Formula  Symmetry  Method  Volume per atom [Å^3/atom]  measured
Mn3OF5  #2  r²SCAN+U  12.3  -
Ni2MnSi  #119  r2SCAN  11.3  -
ordered Cs1.5K0.5NpTe3  #12  r²SCAN+rVV10  41.6  -
Ba2SrCrN4  #59  r2SCAN  18.4  -
Y3PdZn  #69  r2SCAN  24.4  -
Cs2HgSBr6  I4/mmm  r²SCAN+rVV10  34.3  -
LaInO3  #11  r2SCAN  16.3  LaInO3 (Pnma): volume 13.97 Å³/atom (295 K, diffraction)
Ba4CuAu  #14  r2SCAN  48.6  -